Simulation summary

rhombohedral ordered Ga0.4Al0.2In0.4N (R3m, no. 160) was studied in PET-OMat-S (machine-learned potential), where its volume equals 13.2 Å³/atom. Within MACE-MPA-0 (machine-learned potential), hexagonal Ta3N2S (P6_3/mmc, no. 194) is found to have a Hill-averaged shear modulus G_H of 84.30 GPa, a Hill-averaged Young's modulus of 232.3 GPa, an elastic constant C11 of 372.7 GPa, an elastic constant C12 of 258.4 GPa, an elastic constant C13 of 285.1 GPa and an elastic constant C33 of 482.1 GPa. Within PET-OMAD-S (machine-learned potential), Nb3Ir (Pm-3n) is found to have a volume of 16.7 Å³/atom. As measured, it has a volume of 16.89 Å³/atom (diffraction). Within rMS-RPBEl, orthorhombic Ta2TiMoP4 (Pmm2, no. 25) is found to have an average DOS within approximately ±0.2 eV of the Fermi level of 0.229 states/eV per atom.